Simulation summary

Q: What does HSE06@PBE give for a sheet of ZrS2 (P63mc) (1 layer)?
A: The ionization potential (IP) is 6.9 eV.
When ZrS2 (P-3m1) is measured, the ionisation energy is 6.9 eV (single crystal, (001) face, photoemission threshold).

Task: estimate the HSE result for zinc telluride (110) (film thickness 17.2 Å).
Answer: ionization potential (IP) 5.6 eV
When it is measured, the ionisation energy is 5.76 eV ((110) face).

Q: What does GGA-PBE give for the (11-20) surface of CdZnSSe (P3m1) (4.1 Å film)?
A: The ionization potential (IP) is 6.1 eV.

Task: estimate the HSE06@PBE result for the (100) surface of HgZn2SeTe2 (Imm2) (8.6 Å film).
Answer: ionization potential (IP) 5.7 eV

Q: What does DFT-LDA give for hafnium orthosilicate (110) (No. 216) (film thickness 11.7 Å)?
A: The ionization potential (IP) is 5.8 eV.

Task: estimate the DFT-LDA result for a free-standing 2D crystal of ordered Hf₀.₇₅Zr₀.₂₅Se₂ (No. 12) (2-layer slab).
Answer: ionization potential (IP) 5.8 eV

Q: What does GGA-PBEsol give for the (10-10) surface of Mg3Zn2CdTe6 (P31m) (20.1 Å film)?
A: The ionization potential (IP) is 5.5 eV.

Task: estimate the revPBE result for the (100) surface of Al3PAs2 (I-4m2) (4.0 Å film).
Answer: ionization potential (IP) 5.6 eV